Simulation summary

Al2In2AuCo (#166), (11-20) slab, t_film = 8.4 Å by DFT-r2SCAN (remark: doubtful) -> density of states within about 0.2 eV of the Fermi energy 0.565 states/eV per atom
Co2Fe (#187), (11-20) slab, t_film = 6.1 Å by DFT-PBEsol -> surface energy σ 2.7 J/m^2
SrPbTi2O6 (I4mm), Nb substituting for Ti, 1 in 6 by RPBE (remark: doubtful: it includes the strain energy of another functional's geometry) -> substitutional energy 1.6 eV
Bi2SeSI2 (#26) by GLLB-SC -> electron effective mass m* 0.39 m₀
Ba3NBi (P63/mmc) by RPBE -> formation energy -0.7 eV/atom
InAl3N4 (#221), neutral missing Al atom, 32-atom simulation cell, with respect to the elemental phases by DFT (LDA) (remark: doubtful: it includes the strain energy of another functional's geometry) -> defect formation enthalpy ΔHf 5.5 eV
ilmenite-type TiNiO3 by DFT-PBEsol (remark: not the ground state) -> formation energy -2.1 eV/atom; vs experiment: formation enthalpy = -1202 kJ/mol, or -2.492 eV/atom (298 K, Kubaschewski's thermochemical tables)
AlGaN2 (#8), (010) slab, t_film = 4.8 Å by DFT-r2SCAN (remark: doubtful: it includes the strain energy of another functional's geometry) -> surface energy σ 2.3 J/m^2
PtCu (P-6m2), (11-20) surface, 5.5 Å film by PET-MAD-S 1.6 (machine-learned potential) -> surface energy σ 2.1 J/m^2
α-BiB3O6 (C2), Sn substituting for B (3-fold site), 1 in 12 by DFT-r2SCAN -> substitutional energy 4.8 eV
HgZnMgTe3 (#44) by PET-OMAD-S (machine-learned potential) -> atomic volume 32 A^3/atom
TaW2Mo2 (I4/mmm), (110) surface, 9.0 Å film by DFT-PBEsol -> WF 4.4 eV
orthorhombic NbKO3, neutral missing Nb atom, 30 atoms/cell by HSE06@PBE -> calculated HOMO-LUMO gap 2.770 eV, total spin moment per cell 1 μB, largest single-site spin moment (m_max) 0.241 μB
MoTe2, neutral Te-on-Mo antisite defect in a sheet, 36 atoms/cell by DFT-PBEsol -> IP 4.6 eV
NiPdSi4 (#166) by DFT-PBEsol -> density of states within about 0.2 eV of the Fermi energy 0.338 states/eV per atom
AgAl3Co8Ta4 (#139) by PET-OMat-S (machine-learned potential) -> bulk modulus B0 184 GPa
Pd2LiSb (#225), (110) slab, t_film = 9.0 Å by WC -> calculated VBM–CBM gap 0.0 eV
WGeSi (I4mm), (100) surface, 4.9 Å film by DFT-PBEsol -> ⟨dNN⟩ 2.512 Å, film thickness t from the outermost nuclear positions 3.556 Å, shortest interatomic contact 2.419 Å
Hg2ZnTe3 (Imm2) by DFT-PBE (remark: doubtful) -> Voigt–Reuss–Hill shear modulus 14.74 GPa, VRH-averaged elastic modulus E 38.99 GPa, isotropic Poisson ratio (VRH) 0.323
Y2Mg (#155), La substituting for Y (next to 4 Mg and 8 Y), on 1 of 16 sublattice sites by rev-vdW-DF2 -> density of states within about 0.4 eV of the Fermi energy 1.232 states/eV per atom
Ga3AlP4 (#215) by DFT-r2SCAN -> mixing enthalpy with respect to F-43m AlP and F-43m GaP 2.766 meV per atom
B2 FeCo (#221), Pd substituting for Co, doped with 25% palladium by DFT-PBE -> total spin moment per cell 17 μB, largest single-site spin moment (m_max) 2.846 μB
ferroelectric LiTaO3 (R3c), (11-20) surface, 5.1 Å film by DFT-PBEsol -> ⟨dNN⟩ 1.865 Å, film thickness t from the outermost nuclear positions 4.775 Å, shortest interatomic contact 1.809 Å
CdAl3Mg3 (#8) by PET-OMat-S (machine-learned potential) -> Voigt–Reuss–Hill shear modulus 17.83 GPa, VRH-averaged elastic modulus E 47.52 GPa, max. Γ phonon freq. (computed cell) 284.9 cm-1
tetragonal FeTe (#129), ultrathin sheet, 1L nanosheet by DFT (LDA) (remark: doubtful) -> density of states within about 0.2 eV of the Fermi energy 0.702 states/eV per atom, near-EF spin polarization -24.68 %
Bi3Na (#194), neutral missing Na atom, Bi-rich limit, 24-atom supercell by PET-OMat-S (machine-learned potential) (remark: doubtful: it relaxed to a cell whose proportions differ from the given one's by over 8%) -> defect formation enthalpy ΔHf 0.5 eV
W2Se3Te (#156), Bi substituting for W (next to 6 Se), on 1 of 8 sublattice sites by PBE+D3(BJ) -> substitutional energy 4.2 eV
Pd2TeS3 (#4) by DFT-PBE -> density of states within about 0.4 eV of the Fermi energy 0.596 states/eV per atom
Cd2SSe (#156), (11-20) slab, t_film = 6.4 Å by HSE06@PBE -> IP 6.6 eV
half-Heusler ZnLiAs (#216) by PET-OMAD-S (machine-learned potential) -> bulk modulus B0 58 GPa
Nb5TaC2N4 (#8) by DFT-PBEsol -> calculated VBM–CBM gap 0.0 eV
Al5CoMoTi (#123), vanadium substituting for Mo, on 1 of 4 sublattice sites by DFT-PBE -> density of states within about 0.4 eV of the Fermi energy 0.776 states/eV per atom